Computed values

Q: What does hybrid DFT (HSE06) give for Rb2BaThTe4 [P2/m]?
A: The theoretical smallest direct gap is 2.021 eV.

Q: What does HISS+SOC give for Cu2HgTiSSe3 [Cm] (+1.5% shear strain between [001] and [010])?
A: The theoretical smallest direct gap is 1.715 eV, the energy relative to the unstrained cell is 0.330 meV/atom and the shear stress is 0.310 GPa.

Q: What does DFT (r2SCAN) give for MgSb4O8 [P-1]?
A: The theoretical smallest direct gap is 2.301 eV.

Task: estimate the hybrid DFT (HSE06) result for Ba4N2Se [Cmcm].
Answer: theoretical smallest direct gap 1.002 eV

Task: estimate the DSH+SOC result for NaAg4I5 [I4/mmm].
Answer: theoretical smallest direct gap 3.475 eV

Task: estimate the SCAN0 result for InGa2N3 [P3m1] (on the lattice of InAl2N3).
Answer: theoretical smallest direct gap 2.854 eV

Q: What does GW (G0W0 from r2SCAN) give for NaIn2GaBr4 [P2/m] (on the lattice of NaIn2GaI4)?
A: The theoretical smallest direct gap is 3.529 eV.

Q: What does r2SCAN+D3(BJ)-ATM+SOC give for AgAlSSe [I212121]?
A: The theoretical smallest direct gap is 2.151 eV.

Q: What does HSEsol give for wurtsalt ZnZrN2 [P3m1] (+3% biaxial strain in the (0001) plane)?
A: The theoretical smallest direct gap is 3.507 eV.

Task: estimate the DSH result for ilmenite-type zinc metagermanate [R-3] (+2.4% biaxial strain in the (0001) plane).
Answer: theoretical smallest direct gap 5.237 eV

Task: estimate the DD-r2SCANH result for tetragonal scheelite BiVO4 [I41/a] (-2% biaxial strain in the (001) plane).
Answer: theoretical smallest direct gap 3.571 eV

Q: What does CAM-B3LYP give for Cu2HgSiS4 [Pc] (+3% shear strain between [001] and [010])?
A: The theoretical smallest direct gap is 4.764 eV.

Task: estimate the hybrid DFT (HSE06) result for LiPbNO [R3m].
Answer: theoretical smallest direct gap 0.749 eV

Task: estimate the DD-RSH-CAM result for Ba3Sn2O7 [Cmmm] (+2% biaxial strain in the (001) plane, other dimensions held).
Answer: theoretical smallest direct gap 4.773 eV

Q: What does HSE03 give for Ga2TeSe [R3m] (+3% biaxial strain in the (0001) plane)?
A: The theoretical smallest direct gap is 0.711 eV.
When GaTe0.5Se0.5 (alloy, monoclinic, C2/m) is measured, the band gap is 1.8 eV (nanostructure, photoluminescence).

Task: estimate the hybrid DFT (HSE06) result for CsBrCl2 [R-3m].
Answer: theoretical smallest direct gap 4.073 eV, hole mass (harmonic mean over directions) 2.712 m_e, shear modulus (Hill average) 4.44 GPa, Young's modulus (Hill average) 11.50 GPa, elastic constant C11 15.16 GPa and elastic constant C12 7.14 GPa

Task: estimate the r2SCAN0 result for Y2CN2O2 [P-3m1] (+6.75% shear strain between [11-20] and [1-100]).
Answer: theoretical smallest direct gap 6.044 eV

Q: What does HISS give for Tl2ZrF6 [P-3m1] (+3% biaxial strain in the (0001) plane)?
A: The theoretical smallest direct gap is 6.761 eV.

Q: What does DD-r2SCANH give for cadmium indium selenide [I4/m]?
A: The theoretical smallest direct gap is 2.352 eV.
Experiment gives CdIn2Se4 (β) a smallest direct gap of 1.49 eV (300 K, unpolarized, absorption).

Task: estimate the hybrid DFT (HSE06) result for Mg5ZnO6 [P4/mmm] (at 3 GPa).
Answer: theoretical smallest direct gap 5.694 eV

Task: estimate the hybrid DFT (HSE06) result for HgGa4P4Se [R3m].
Answer: theoretical smallest direct gap 1.657 eV

Q: What does evGW0@PBEsol give for Pb2ClF5 [I4mm]?
A: The theoretical smallest direct gap is 4.549 eV.

Q: What does DFT-PBEsol give for Sr2RuH6 [Fm-3m] (+3% biaxial strain in the (001) plane)?
A: The theoretical smallest direct gap is 2.133 eV.

Task: estimate the GW (G0W0 from HSE06) result for Rb2TlI3 [Immm] (+1.5% biaxial strain in the (001) plane, other dimensions held).
Answer: theoretical smallest direct gap 5.590 eV